Computed values

formula; symmetry; method; V/N [A^3/atom]; experiment
tetragonal BiSc₅Si₂; I4/mcm; r2SCAN; 21.3; -
triclinic C₁₂H₂₃NO₆; P1; r2SCAN+rVV10; 8.3; volume = 8.85 Å³/atom (170 K, diffraction)
PdCu4Ga; P-3m1; r2SCAN; 12.6; -
orthorhombic Cs₂O₈P₂Ti; P2₁2₁2₁; r2SCAN; 18.0; volume = 17.94 Å³/atom (diffraction)